CaBe2P2 [P-3m1] was studied in r2SCAN (remark: without LO-TO splitting), where its top optical phonon equals 526 cm⁻¹.

Within r2SCAN, MgCdS2 [P-4m2] (remark: without LO-TO splitting) is found to have a top optical phonon of 339 cm⁻¹.

SrFe3(PO4)3 [Imma] was studied in r2SCAN+U (remark: without LO-TO splitting), where its top optical phonon equals 1099 cm⁻¹.

Zr2Ni2Sn [P4/mbm] was studied in r2SCAN (remark: has imaginary modes; without LO-TO splitting), where its top optical phonon equals 251 cm⁻¹.

MgMoO4·H2O [P-1] was studied in r2SCAN (remark: without LO-TO splitting), where its top optical phonon equals 3652 cm⁻¹.

Within r2SCAN+rVV10, β-TeO2 [Pbca] (remark: without LO-TO splitting) is found to have a top optical phonon of 755 cm⁻¹. Measurements on TeO2 (P43212) find a highest zone-centre phonon of 786 cm⁻¹ (single crystal, 85 K, Raman scattering).

Within r2SCAN+rVV10, KNdSiS4 [P2_1] (remark: without LO-TO splitting) is found to have a top optical phonon of 567 cm⁻¹.

Within r2SCAN+U+rVV10, Cs2KCoCl6 [Immm] (remark: without LO-TO splitting) is found to have a top optical phonon of 299 cm⁻¹.